## Cd3ZnSn2O8 (space group Imm2), neutral Zn-on-Cd antisite (4-fold site), 28-atom cell
DD-r2SCANH results
calculated largest spacing between adjacent energy levels near the Fermi level: 2.912 eV
calculated HOMO-LUMO gap: 2.912 eV

## WMoS3Se (space group P-3m1), P substituting for S (site 2 of 3), 1 in 18
GFN1-xTB (tight binding) results
remark: doubtful: it relaxed to a cell whose proportions differ from the given one's by over 8%
calculated largest spacing between adjacent energy levels near the Fermi level: 0.689 eV
calculated HOMO-LUMO gap: 0.000 eV

## chalcopyrite AIS, Cd substituting for In (CdIn), 1 out of 8
HSE06 results
calculated largest spacing between adjacent energy levels near the Fermi level: 1.489 eV
calculated HOMO-LUMO gap: 0.000 eV
experiment: undoped AgInS2 (tetragonal chalcopyrite, I-42d): band gap 1.87 eV

## CsMg2Zn2As3 (space group #47), neutral He interstitial (He_{i}), 32-atom simulation cell
r²SCAN results
calculated largest spacing between adjacent energy levels near the Fermi level: 1.196 eV
calculated HOMO-LUMO gap: 1.196 eV

## ordered In0.5GaAl0.5O3 (space group #148), neutral native O interstitial (O_{i}), 40-atom simulation cell
DD-r2SCANH results
remark: doubtful: the cells may differ in a second way, such as a distortion that only some of them made, so their differences needn't come from the stated change
calculated largest spacing between adjacent energy levels near the Fermi level: 5.458 eV
calculated HOMO-LUMO gap: 5.458 eV

## zinc-blende aluminium phosphide (space group #216), vanadium substituting for Al, 1 out of 27
r²SCAN results
calculated largest spacing between adjacent energy levels near the Fermi level: 1.161 eV
calculated HOMO-LUMO gap: 1.161 eV
experiment: undoped AlP (F-43m): band gap 2.5 eV (0 K)

## monoclinic wolframite scandium orthoniobate, Se substituting for O (SeO) (next to 1 Nb and 2 Sc), 1 out of 16
optB86b-vdW results
calculated largest spacing between adjacent energy levels near the Fermi level: 2.253 eV
calculated HOMO-LUMO gap: 2.253 eV
experiment: undoped ScNbO4 (monoclinic wolframite-type, P2/c): band gap 4.8 eV (powder, UV-vis diffuse reflectance)

## beryllium selenide, As substituting for Se (AsSe) in a sheet, doped with 3.12% arsenic
vdW-DF-cx results
calculated largest spacing between adjacent energy levels near the Fermi level: 2.796 eV
calculated HOMO-LUMO gap: 0.000 eV